First-principles data

Q: What does hybrid DFT (HSE06) give for BaSbAs (Amm2) (at 4.5 GPa)?
A: The average volume per atom is 29.3 Å³/atom.

Task: estimate the DFT (PBEsol) result for monoclinic NaCd2GaSe3S (Cm, #8).
Answer: average volume per atom 26.4 Å³/atom

Q: What does DFT (r2SCAN) give for cubic CaAgBi (F-43m, #216)?
A: The average volume per atom is 27.8 Å³/atom.

Measurements on TiPd3 (Pm-3m) find a volume of 13.94 Å³/atom (diffraction).
Task: estimate the r2SCAN+rVV10 result for L12 TiPd3 (Pm-3m, #221).
Answer: average volume per atom 14.7 Å³/atom

Task: estimate the MS-B86bl result for tetragonal Pd7Pb (I4/mmm, #139).
Answer: average volume per atom 15.7 Å³/atom

Q: What does PET-OMat-S+D3(BJ) (machine-learned potential) give for TeSe2 (C2)?
A: The average volume per atom is 26.9 Å³/atom.

Q: What does rVV10 give for tetragonal KSrSb (P4/nmm, #129)?
A: The average volume per atom is 43.5 Å³/atom.

As measured, AuMg (Pm-3m) has a volume of 17.48 Å³/atom (diffraction).
Q: What does HSE12 give for B2 AuMg?
A: The average volume per atom is 17.7 Å³/atom.

Task: estimate the optB88-vdW result for tetragonal Hf2ZnIn (P4/mmm, #123).
Answer: average volume per atom 19.7 Å³/atom

Task: estimate the vdW-DF-cx result for hexagonal Sc2CS (P6_3/mmc, #194).
Answer: average volume per atom 15.1 Å³/atom

Task: estimate the DFT (LDA) result for hexagonal YTeH (P6_3/mmc, #194).
Answer: average volume per atom 18.4 Å³/atom

Q: What does AM05 give for tetragonal Ta3Cu2 (I4/mmm, #139) (4 GPa)?
A: The average volume per atom is 15.0 Å³/atom.